Calculated properties

Q: What does GGA-PBE give for orthorhombic Hf2CoPt3Si4 (No. 21)?
A: The density of states within about 0.2 eV of the Fermi level is 0.515 states/eV per atom, the spin polarisation near the Fermi level is 13.42 % and the largest spin moment on one atom is 0.715 μB.

Task: estimate the GGA-PBE result for InGa3P4 (Pm).
Answer: hole mass (harmonic mean over directions) 0.216 m_e

Q: What does r2SCAN meta-GGA give for InLiO (P4/mmm) (+0.5% biaxial strain in the (001) plane)?
A: The density of states within about 0.2 eV of the Fermi level is 0.128 states/eV per atom, the energy relative to the unstrained cell is 0.352 meV/atom and the mean in-plane stress, positive in tension is 0.811 GPa.

Q: What does GGA-PBEsol give for orthorhombic Th3Tl5 (No. 63) ((001) biaxial strain, ε = +0.5%)?
A: The volume is 27.7 Å³/atom.

Q: What does MACE-MPA-0 (machine-learned potential) give for monoclinic TiNbAl6 (No. 12) ((100) biaxial strain, ε = +1%)?
A: The volume is 15.7 Å³/atom.

Task: estimate the PET-OMat-S (machine-learned potential) result for tetragonal Ga5PAs4 (No. 82) (+1.5% (001) biaxial strain, out-of-plane dimension fixed).
Answer: energy relative to the unstrained cell 4.496 meV/atom and mean in-plane stress, positive in tension 1.992 GPa

Q: What does GGA-PBE give for theta-alumina ((001) biaxial strain, ε = +4.5%)?
A: The lattice constant a is 12.46 Å, the lattice constant b is 3.074 Å, the lattice constant c is 5.585 Å, the density is 3.273 g/cm³, the mean distance to the nearest neighbour is 1.824 Å and the shortest distance from O to its first shell of neighbours is 1.775 Å.
Experiment gives Al2O3 (C2/m) a = 11.854, b = 2.904, c = 5.622 Å (neutron powder diffraction, on the paper's own axes). Experiment gives unstrained Al2O3 (θ, monoclinic, C2/m) a density of 3.56 g/cm³.

Task: estimate the GGA-PBE result for a sheet of In5GaSe6 (in-plane strain: +1.2%, biaxial).
Answer: calculated band gap 1.26 eV

Task: estimate the GGA-PBE result for NaCl-type tin selenide ((001) biaxial strain, ε = +0.8%).
Answer: energy relative to the unstrained cell 1.474 meV/atom and mean in-plane stress, positive in tension 0.989 GPa

Q: What does r2SCAN meta-GGA give for orthorhombic NbTiMoN3 (No. 38) ((001) biaxial strain, ε = +1.6%)?
A: The density of states within about 0.2 eV of the Fermi level is 0.090 states/eV per atom, the energy relative to the unstrained cell is 11.94 meV/atom and the mean in-plane stress, positive in tension is 11.79 GPa.

Q: What does PET-OMat-S (machine-learned potential) give for trigonal Cd3Be3S5Te (No. 156)?
A: The volume is 21.3 Å³/atom.

Task: estimate the revPBE result for rhombohedral VAlO3 (No. 155) (uniaxial [11-20] strain of +1%).
Answer: magnetic moment 0.40 μB/atom

Q: What does LAK give for zinc-blende gallium nitride?
A: The bulk modulus is 171 GPa.
When GaN (4-coordinated) is measured, the bulk modulus is 189 GPa.

Task: estimate the TPSS result for rhombohedral In2Ga2AlP5 (No. 160) (remark: doubtful: it includes the strain energy of another functional's geometry).
Answer: formation energy -0.34 eV/atom

Task: estimate the GGA-PBE result for triclinic Sc8YInN10 (No. 2).
Answer: formation energy -1.64 eV/atom

Q: What does GGA-PBE give for VZr2CN2 (P3m1) (on the lattice of HfZr2CN2)?
A: The resistivity times mean free path, ρλ (along c) is 23.74 10⁻¹⁶ Ω m².

Task: estimate the GGA-PBEsol result for a sheet of VAsCl (same cell size and shape as VAsBr) (remark: doubtful).
Answer: work function 5.04 eV

Task: estimate the GGA-PBEsol result for rhombohedral PbSiGe2 (No. 160) (uniaxial [0001] strain of +1.6%).
Answer: density of states within about 0.2 eV of the Fermi level 0.166 states/eV per atom, mean Fermi velocity 6.365 10⁵ m/s, energy relative to the unstrained cell 1.852 meV/atom and uniaxial stress, positive in tension 1.336 GPa

Task: estimate the GGA-PBE result for hexagonal RhSn (No. 194) (remark: without LO-TO splitting).
Answer: highest zone-center phonon 196 cm-1

Q: What does HSE06 hybrid DFT give for hexagonal lanthanum oxide (No. 164)?
A: The calculated band gap is 5.28 eV.
As measured, it has a band gap of 5.5 eV.

Task: estimate the r2SCAN meta-GGA result for L12-ordered CoPd3 (P = 4 GPa) (remark: doubtful: it includes the strain energy of another functional's geometry).
Answer: enthalpy relative to the P4/mmm structure 16.39 meV/atom

Task: estimate the r²SCAN+rVV10 result for hexagonal AlB3P4 (No. 187).
Answer: formation energy 0.34 eV/atom

Task: estimate the PW91 result for a sheet of VSiCSn (remark: not the ground state; doubtful).
Answer: work function 4.43 eV

Q: What does vdW-DF-C09 give for orthorhombic MnCoPtNi (No. 47)?
A: The density of states at the Fermi level is 1.010 states/eV per atom, the mean Fermi velocity is 2.843 10⁵ m/s, the spin polarisation near the Fermi level is 39.79 % and the largest spin moment on one atom is 2.640 μB.